DFT results

crystal; symmetry; system; functional; remark; computed band gap [eV]; experimental value
willemite-II silicon nitride; I4̄3d, cubic; -; HSE06@PBE; -; 5.55; Si3N4 (amorphous): band gap 5.0 eV (298 K)
WMoS2Se2; P-6m2; +1% biaxial strain in the (0001) plane; PBE+D3(BJ); -; 0.39; WMoS2Se2 (alloy, P63/mmc): optical gap 1.74 eV (nanostructure, UV-Vis absorbance)
CdI2-type tin(IV) selenide; -; (0001)-plane biaxial strain: +3%, cell clamped out of plane; DFT-LDA; doubtful: the gap is so narrow that the bands may be crossed or inverted; 0.04; unstrained SnSe2 (P-3m1): band gap 1.05 eV (approximate value)
hexagonal lithium phosphide; P6₃/mmc, hexagonal; (112̄0)-plane biaxial strain: +1%, cell clamped out of plane; GGA-PBEsol; -; 0.62; -
cubic Cs₃As (caesium arsenide); Fm3̄m, cubic; at 2 GPa; PBE+D3; -; 1.21; -
HfS₆SnZr; -; two-dimensional (2D) nanosheet; r²SCAN; -; 1.08; -
ZrCu2Cd; Fm-3m; -; WC; -; 0.00; -
hexagonal Au₂CoSn; P6̄m2, hexagonal; -; GGA-PBEsol; not the ground state; 0.00; -
SnSi2O6; C222; +1.2% uniaxial strain along [010]; GGA-PBEsol; -; 3.26; -
rock-salt CsCl; Fm-3m; at 3 GPa; HSE06@PBE; -; 6.30; CsCl (Pm-3m) at ambient pressure: band gap 8.3 eV
hexagonal lanthanum(III) chloride; -; -2.4% equibiaxial strain in (0001); HSE; -; 5.83; unstrained LaCl3 (P63/m): optical gap 6.53 eV (10 K, luminescence excitation spectrum)
PbSi3; P2/m; -; GGA-PBEsol; -; 0.00; -